Simulation summary

[PBE+D3(BJ)] ordered CdSe₀.₅Te₀.₅ [P-4m2, #115], -2.4% biaxial strain in the (001) plane: volume per atom = 30.8 Å3/atom
[DFT-PBEsol] CdIn₂HfO₆ [P-6m2, #187]: volume per atom = 13.7 Å3/atom
[SevenNet-0 (machine-learned potential)] 4H-carborundum, -0.8% biaxial strain in the (0001) plane: volume per atom = 10.4 Å3/atom [measured: unstrained SiC (R3m): volume 10.35 Å³/atom (diffraction)]
[AM05] Ta2W2GeSi7 [Imm2]: volume per atom = 14.0 Å3/atom
[DFT (LDA)] PdCrO₂ [R-3m, #166] (remark: not the ground state): volume per atom = 10.7 Å3/atom
[PET-MAD-S 1.6 (machine-learned potential)] TlReS₄ [I4₁/amd, #141]: volume per atom = 29.6 Å3/atom
[MACE-MPA-0 (machine-learned potential)] GeSi₅ [I-4m2, #119], at 1 GPa: volume per atom = 20.6 Å3/atom
[DFT-PBE] ZrSn3S8 [R-3m], +0.75% biaxial strain in the (0001) plane: volume per atom = 24.8 Å3/atom